Computed values

* AuCuSn8 in C222, (010) surface, 17.4 Å film: DFT (PBEsol) γ_surf 0.45 J/m²
* RbSbF6 in R-3, rhombohedral, (11-20) facet, t_film = 7.7 Å: DFT-LDA ionization potential (IP) 9.98 eV
* Cr2ICl2Br3, 2D sheet: HSE06 hybrid DFT conduction band minimum below the vacuum level 4.49 eV
* CoPdSi2 in P21, monoclinic, (001) facet, t_film = 9.2 Å: DFT (PBEsol) DOS at the Fermi level 0.625 states/eV per atom
* HfWN2 in P-6m2, hexagonal: r2SCAN meta-GGA D(E) averaged from about 0.2 eV below to about 0.2 eV above E_F 0.130 states/eV per atom
* In2PAs in R-3m, rhombohedral: DFT (PBE) (remark: doubtful: it includes the strain energy of another functional's geometry) E_form 0.00 eV per atom
* alpha-quartz SiO2 in P3121, neutral O vacancy, 27-atom cell, Si-rich: PBEsol+D3 (remark: doubtful: it includes the strain energy of another functional's geometry) E_form 1.18 eV
* anti-PbCl2-type Rb2S, (010) facet, t_film = 10.1 Å: RPBE conduction band minimum below the vacuum level 1.30 eV
* 2H-MoTe2 in P63/mmc, sheet, 3 layers: HSE06@PBE calculated band gap 1.30 eV [observed: MoTe2 (P63/mmc): optical gap = 1.19 eV (film, 1 layer, 2 K, photoluminescence)]
* Sn2GeSeTe2 in P3m1, trigonal, Ga dopant on a Sn site (6-fold site), on 1 of 8 sublattice sites: DFT (PBE) calculated largest gap near E_F 0.294 eV, calculated gap between the highest occupied and lowest unoccupied levels 0.000 eV
* WMoTe4 in P21/m, monoclinic: DFT (PBE) (remark: doubtful: it includes the strain energy of another functional's geometry) E_form -0.11 eV per atom
* CdSb2 in Pna21, orthorhombic, (100) facet, t_film = 17.0 Å: PBE+D3(BJ) (remark: doubtful: it includes the strain energy of another functional's geometry) γ_surf 0.40 J/m²